| formula | space group | case | functional | remark | result | experiment |
|---|---|---|---|---|---|---|
| niobium diphosphide | P6/mmm, No. 191 | - | GGA-PBEsol | - | calculated band gap 0.00 eV | - |
| strontium scandium niobium oxide (Sr$_2$ScNbO$_6$) | P4/mcc, No. 124 | - | GGA-PBEsol | - | mean atomic volume 12.9 Å³ per atom | - |
| hafnium zirconium oxide (Hf$_2$Zr$_2$O) | P4/mmm, No. 123 | - | LDA | - | compression modulus 155 GPa | - |
| CBr$_2$S$_4$ | Pna2$_1$, No. 33 | - | rVV10 | - | reciprocal of the direction-averaged inverse hole effective mass 1.915 m₀ | - |
| Mg-Au-Bi compound MgAuBi | P6$_3$/mmc, No. 194 | - | WC | - | electronic DOS in a window of about ±0.2 eV centered on the Fermi energy 0.450 states/eV per atom | - |
| Fe-Co-Al compound FeCo$_3$Al$_2$ | P4/mmm, No. 123 | +1% uniaxial strain along [001], other dimensions held | PBEsol+DMFT | - | calculated band gap 0.00 eV | - |
| KCrF6 | R-3 | spins 120° spiral | GGA-PBEsol | - | magnetic moment 0.00 μB per atom | - |
| alpha-PbO2-type tin dioxide | - | -1.2% uniaxial strain along [001] | r²SCAN | - | onset of the high-absorption region (α ≥ 10/μm) 4.154 eV; power reflection coefficient at 589 nm 12.49 %; real part of the complex refractive index at 589 nm 2.093; optical extinction coefficient at a wavelength of 589 nm 0.006; real part of the complex refractive index at 193 nm 2.256; optical extinction coefficient at a wavelength of 193 nm 0.547 | unstrained SnO2 (rutile, P42/mnm): refractive index = 2 (approximate) |
| francium hafnium chloride (Fr$_2$HfCl$_6$) | P$\bar{3}$m1, No. 164 | - | PET-MAD-S 1.6 (machine-learned potential) | - | mean atomic volume 32.0 Å³ per atom | - |
| vanadium tin oxide (VSnO$_4$) | I4$_1$md, No. 109 | spins 90° spiral | LDA | - | electronic DOS in a window of about ±0.4 eV centered on the Fermi energy 0.424 states/eV per atom; maximum atom-resolved spin moment 0.806 μB; energy with respect to the calculation started from parallel spins 45.84 meV per V atom | - |
| La$_2$Zn$_6$SiGe | Amm2, No. 38 | - | HSE | - | calculated band gap 0.00 eV | - |
| hafnium tantalum bismuth arsenide (Hf$_3$TaBi$_2$As$_2$) | P3m1, No. 156 | - | GGA-PBEsol | - | formation enthalpy -0.48 eV per atom | - |
| TaCo2 | Fd-3m | no spin | HSE | - | electronic DOS in a window of about ±0.2 eV centered on the Fermi energy 0.691 states/eV per atom | - |
| barium manganese germanide (BaMn$_2$Ge$_2$) | I4/mmm, No. 139 | +1% biaxial strain in the (001) plane | GGA-PBEsol | - | ΔE vs. the undeformed cell 1.149 meV atom⁻¹; average in-plane stress (σ$_{xx}$ + σ$_{yy}$)/2 (tensile > 0) 0.929 GPa | - |
| Hf4Fe4Ir2Rh2AlIn3 | Fmm2 | - | PET-OMat-S (machine-learned potential) | - | mean atomic volume 15.8 Å³ per atom | - |
| Pb2ScO3F | P4/nmm | - | HSE | - | calculated E$_g$^dir 3.142 eV | - |
| Nb-Au compound Nb$_5$Au$_3$ | P4/mmm, No. 123 | - | LDA | - | electronic DOS in a window of about ±0.2 eV centered on the Fermi energy 0.725 states/eV per atom | - |
| potassium technetium chloride (KTcCl$_6$) | R$\bar{3}$m, No. 166 | - | GGA-PBEsol | - | mean atomic volume 25.1 Å³ per atom | - |
| cadmium telluride | R3m, No. 160 | - | PBE0-1/3 | - | mean atomic volume 35.0 Å³ per atom | CdTe (F-43m): volume = 34.01 Å³/atom (diffraction) |
| high-temperature tetragonal La$_2$NiO$_4$ | - | +1% biaxial strain in the (001) plane | r²SCAN | - | magnetic moment 0.29 μB per atom | - |
| BaNiCu2 | R3m | - | r²SCAN+SOC | - | electronic DOS in a window of about ±0.2 eV centered on the Fermi energy 0.536 states/eV per atom | - |
| Ti-Sn compound Ti$_2$Sn | P6$_3$/mmc, No. 194 | - | HSE03 | - | VRH shear modulus G 70.72 GPa; E$_{Hill}$ 178.9 GPa; C$_{11}$ 234.8 GPa; C$_{12}$ 106.0 GPa; C$_{13}$ 47.10 GPa; C$_{33}$ 274.1 GPa | - |
| Cd$_3$Zn$_5$S$_6$Te$_2$ | P3m1, No. 156 | - | r²SCAN+D3(BJ)-ATM | doubtful: it includes the strain energy of another functional's geometry | formation enthalpy -0.79 eV per atom | - |
| ZrPd8 | I4/mmm | - | PET-OMat-S (machine-learned potential) | - | C$_{44}$ 80.08 GPa; ν$_{VRH}$ 0.346; polycrystalline longitudinal sound velocity 4.612 km s⁻¹; transverse elastic wave velocity in the polycrystal 2.236 km s⁻¹; Debye temperature from elastic constants 298.2 K | - |